## trigonal Ca1 Cl6 Cs1 Sb1 (#149), under biaxial strain of +1% in the (0001) plane
MACE-MPA-0 (machine-learned potential) results
volume: 39.9 Å³ per atom

## In1 N1, under biaxial strain of +2.25% in the (0001) plane
r²SCAN results
remark: without LO-TO splitting
top optical phonon: 552 cm⁻¹
experiment: In1 N1 (F-43m): highest zone-centre phonon 457 cm⁻¹ (film, Raman scattering)

## monoclinic Ag1 Cu4 Ni1 Sn2 (#6)
r²SCAN results
energy of formation: 0.05 eV per atom

## tetragonal As1 Fe1 O6 Sr2 (#87), ferromagnetically ordered
r²SCAN results
remark: doubtful
hole mass (harmonic mean over directions): 0.721 m_e

## cubic C3 Y4 (#220), at a pressure of 4.5 GPa
evGW@r2SCAN results
calculated smallest direct gap: 0.716 eV

## cubic Cd1 Pd2 Sc1 (#225)
AM05 results
reflectance at 589 nm: 38.82 %
refractive index at 589 nm: 2.286
extinction coefficient at 589 nm: 2.037
refractive index at 193 nm: 1.033
extinction coefficient at 193 nm: 1.730

## tetragonal Cr1 Ir1 Pd6 (#123)
optB86b-vdW results
remark: doubtful
calculated band gap: 0.00 eV

## trigonal Mo2 S1 Se3 (#156), under biaxial strain of +3% in the (0001) plane
rev-vdW-DF2 results
energy relative to the unstrained cell: 23.18 meV/atom
mean in-plane stress, positive in tension: 6.116 GPa

## X2-Y2SiO5 (#15), under biaxial strain of +0.5% in the (010) plane
GGA-PBEsol results
remark: doubtful
hole mass (harmonic mean over directions): 1.905 m_e

## rhombohedral Se1 Te1 Zn2 (#160), R3m ordered phase, 38% dissimilar pairs
PET-OMat-S (machine-learned potential) results
volume: 26.6 Å³ per atom

## orthorhombic Br2 I2 Ti1 (#65), applied [001]–[100] shear of +5.4%
vdW-DF2 results
calculated band gap: 0.23 eV

## triclinic C5H5N3S (#2)
DFT-LDA results
remark: doubtful: it includes the strain energy of another functional's geometry
energy of formation: -0.09 eV per atom

## rhombohedral Ag1 O2 Y1 (#166)
rSCAN results
remark: doubtful
hole mass (harmonic mean over directions): 0.852 m_e

## cubic Pt1 S1 Te1 (#216)
mBEEF results
calculated band gap: 0.95 eV

## NbMo6 (R-3m)
MACE-MPA-0 (machine-learned potential) results
energy of formation: -0.06 eV per atom

## rhombohedral Au1 Pd1 Sn6 (#148)
SevenNet-0 (machine-learned potential) results
bulk modulus: 56 GPa

## AgBiSiSe4 (I-4)
WC results
volume: 26.4 Å³ per atom

## Li4SnSiS6 (P1), +4.5% uniaxial strain along [100]
PBEsol+D3 results
volume: 20.2 Å³ per atom

## monoclinic Cd2 Pb1 Te3 (#15)
PET-OMAD-S (machine-learned potential) results
energy of formation: -0.29 eV per atom

## tetragonal Ga5 Ru1 U1 (#123)
HSEsol results
remark: not the ground state
calculated band gap: 0.00 eV

## tetragonal Ba3 La1 Zn4 (#123)
PET-OMat-S (machine-learned potential) results
shear modulus (Hill average): 17.08 GPa
Young's modulus (Hill average): 41.63 GPa
elastic constant C11: 43.18 GPa
elastic constant C12: 17.45 GPa
elastic constant C13: 14.24 GPa
elastic constant C33: 43.72 GPa

## orthorhombic Cu2 Ga1 Y2 (#65)
SevenNet-0 (machine-learned potential) results
volume: 20.1 Å³ per atom

## monoclinic Hf1 Pt2 S8 Sn1 (#12)
HSE results
calculated smallest direct gap: 1.774 eV

## cubic Ir1 Re3 (#221), lattice fixed to that of Mn3Ir
DFT-LDA results
bulk modulus: 1096 GPa

## tetragonal In1 Pt2 Y2 (#127), under biaxial strain of +3% in the (001) plane
PBEsol+D3(BJ)+SOC results
remark: doubtful
density of states within about 0.2 eV of the Fermi level: 0.517 states/eV per atom

## cubic Pd1 Zr3 (#223)
SevenNet-0 (machine-learned potential) results
energy of formation: -0.30 eV per atom

## tetragonal Ag3 Cu2 Gd6 Zn1 (#107)
r²SCAN results
energy of formation: -0.22 eV per atom

## Sc3AlO6 (R3)
SevenNet-l3i5 (machine-learned potential) results
lowest optical phonon at the zone centre (negative if imaginary): 198.9 cm⁻¹

## orthorhombic C4H16Cl6N2Pt (#71), uniaxially strained by -2.4% along [100], zero transverse strain
r2SCAN+D3(BJ) results
remark: doubtful
hole mass (harmonic mean over directions): 4.696 m_e

## Ag2MoO4 (Fd-3m)
r²SCAN results
volume: 14.4 Å³ per atom
experiment: volume 14.45 Å³/atom (298 K, diffraction)

## Cu2GeTe3 (Imm2), +1% uniaxial strain along [001]
GGA-PBEsol results
density of states within about 0.2 eV of the Fermi level: 0.176 states/eV per atom
energy relative to the unstrained cell: 0.272 meV/atom
uniaxial stress, positive in tension: 0.381 GPa

## monoclinic Nb3 Ni1 O8 (#8), lattice fixed to that of V3NiO8
r2SCAN+rVV10 results
remark: doubtful: a control may not isolate what it is meant to, or may not be quite as described
largest spin moment on one atom: 1.271 μB